compound  symmetry  case  measured  functional  remark  result
SmRh2Ge2  I4/mmm  elements: metals  -  r2SCAN meta-GGA  -  lowest antisite pair formation energy 2.61 eV
triclinic LiCa7Mg16F48  P1  -  -  r2SCAN meta-GGA  the magnetic order is undecided  maximum magnetic moment on an individual atom 0.48 μB; μ0M 0.01 T; energetic preference for ferromagnetism over the lowest-lying alternative ordering 0.0 meV per magnetic atom
monoclinic PuO2(SO4)  C2/c  -  -  HSE06 hybrid DFT  -  theoretical Eg^dir 3.58 eV
Ga3RhO6  R-3  -  -  r2SCAN meta-GGA  -  density 6.84 g/cm^3; E_compound − E_competing phases 46 meV atom⁻¹; cohesive energy per atom 4.85 eV atom⁻¹
β-ZrSb2 (210)  -  slab: large  -  r2SCAN meta-GGA  -  Ead of H using r²SCAN -0.06 eV; Ead of N using r²SCAN 0.36 eV; r2SCAN adsorption energy of H relative to that of N -0.42 eV
orthorhombic TaPd2 (110)  Cmcm  -  -  r2SCAN meta-GGA  -  surface energy σ 2.19 J m-2
wurtzite-derived Mg2PN3  -  -  volume 10.87 Å³/atom (diffraction)  r2SCAN+rVV10  -  volume 10.7 A^3/atom
NaGa2HfSiN5  Pm  interstitial He  -  r2SCAN meta-GGA  -  interstitial helium binding energy -0.86 eV; effective volume of one added helium atom 3.6 Å3; net cell magnetic moment change ΔM for one added He atom 0.00 μB
CsPb2BiSe2S2  R-3m  neutral Pb vacancy, Pb-rich  -  r2SCAN+rVV10  -  defect formation energy 3.24 eV
ScRh4Si2  P42/mnm  -  -  GGA-PBEsol  -  formation energy from the elements -0.85 eV atom⁻¹
cubic YCu4In  F-43m  no spin  -  r2SCAN meta-GGA  -  incompressibility 116 GPa
tetragonal Y4SbTe4  I4/m  -  -  r2SCAN meta-GGA  -  volume 32.5 A^3/atom
cubic MgTaOsIr  F-43m  -  -  r2SCAN meta-GGA  -  incompressibility 247 GPa
orthorhombic PbO  Aem2  -  PbO (P4/nmm): volume 19.64 Å³/atom (2 K, diffraction)  r2SCAN+rVV10  -  volume 19.0 A^3/atom
rhombohedral Rh2Si3Te3 (10-11)  R-3  -  -  r2SCAN+rVV10  may be polar  surface energy σ 1.00 J m-2
monoclinic Mg12TcAs5N18  Cm  -  -  r2SCANh  -  theoretical bandgap 1.76 eV
tetragonal Hf5Si3  I4/mcm  -  Hf5Si3 (P63/mcm): formation enthalpy -133.5 kcal/mol (298 K)  r2SCAN meta-GGA  -  formation energy from the elements -0.74 eV atom⁻¹
monoclinic ordered LaW0.5Mo0.5SbO6  P21  -  -  r2SCAN meta-GGA  -  net magnetic moment μ 0.00 μ_B/atom
monoclinic TiVO4 (110)  C2/m  -  -  r2SCAN+U+rVV10  -  surface energy σ 0.95 J m-2
monoclinic CoSb2  P21/c  -  formation enthalpy -54 kJ/mol (298 K)  r2SCAN meta-GGA  -  formation energy from the elements -0.09 eV atom⁻¹
MgZnO2  I41/amd  -  Mg0.5Zn0.5O (alloy): band gap 4.5 eV (film)  G0W0 with the Bethe-Salpeter equation (from r2SCAN)  estimated for the indirect exciton, with the direct one at 5.35 eV  theoretical Eg^opt (G0W0+BSE) 4.18 eV
Pd7Te  Fm-3m  (111) surface  -  r2SCAN meta-GGA  on the Pd side of (111), next to Pd  energy barrier for H2S dissociation from the molecularly adsorbed state (r²SCAN) 0.07 eV; dissociative chemisorption energy of H2S with fragments on neighbouring sites at the r²SCAN level -1.68 eV; energy of the H2S dissociation transition state with the r2SCAN functional -0.72 eV
RhIr4  I4/m  dilute Cu solute  -  GGA-PBEsol  -  dilute heat of solution of Cu 0.48 eV; ΔH_sol(Cu) at saturation 0.48 eV; relaxation volume of the Cu solute -1.5 Å3; solution enthalpy difference (at saturation minus from the element) 0.00 eV
monoclinic CuP15 (011)  P21/c  -  -  r2SCAN meta-GGA  -  E_vac − E_VBM 5.45 eV